Computed values

Crystal & Symmetry & Theory & Volume [Å³/atom] & measured \\
\hline
Zn$_{6}$S$_{3}$SeTe$_{2}$ & Pmm2, No. 25 & PBEsol & 22.5 & - \\
SnTaS$_{2}$Se$_{2}$ & P3m1, No. 156 & rev-vdW-DF2 & 22.5 & - \\
delta1-MoN & - & SevenNet-l3i5 (machine-learned potential) & 10.3 & MoN (P63mc): volume = 10.01 Å³/atom (diffraction) \\
VTi$_{2}$Hf$_{2}$N$_{5}$ & R$\bar{3}$m, No. 166 & LAK & 10.4 & - \\
In$_{2}$HgTe$_{4}$ & I$\bar{4}$, No. 82 & PBE & 37.6 & volume = 33.81 Å³/atom (diffraction) \\
AlN & P$\bar{6}$m2, No. 187 & rev-vdW-DF2 & 11.9 & AlN (P63mc): volume = 10.43 Å³/atom (diffraction) \\
BeHgCdTe$_{3}$ & P3m1, No. 156 & MACE-MPA-0 (machine-learned potential) & 32.0 & - \\
LiSi & Immm, No. 71 & PBEsol & 18.2 & LiSi (I41/a): volume = 15.70 Å³/atom (293 K, diffraction) \\